Compound, Symmetry, System, lab value, Method, Remark, Mean atomic volume [A^3/atom]
Ba2TiSnO6, P4/mmm, +0.75% [100] uniaxial strain, -, DFT-PBEsol, -, 13.4
ZrPtS2Se2, Pm, -, -, optB86b-vdW, -, 21.7
ScN, P63/mmc, -, ScN (Fm-3m): volume 10.94 Å³/atom (diffraction), DFT (LDA), -, 12.9
D03 TaW3, -, -, -, LAK, -, 16.7
ordered In0.5Ga0.5N, R3m, -, -, CHGNet 0.3.0 (machine-learned potential), -, 13.8
InNaO, P4/mmm, -, -, DFT-PBEsol, -, 16.6
Fe3PbSn, R-3m, -, -, DFT-PBE, -, 17.1
MgHfSi2O7, C2, +3% uniaxial strain along [010], -, DFT-PBE, -, 11.8
ordered CdS0.5Se0.5, R-3m, +1.6% (0001) biaxial strain, -, PET-OMat-S (machine-learned potential), -, 22.7
MoWS2Se2, P3m1, -, -, PBE+D3(BJ), -, 18.5
PtFe, R-3m, -2% (0001) biaxial strain, unstrained PtFe (P4/mmm): volume 13.80 Å³/atom (diffraction), DFT-PBEsol, not the ground state, 13.0
FeSi-type OsSi, -, -, volume 13.22 Å³/atom (diffraction), DFT-r2SCAN, -, 13.5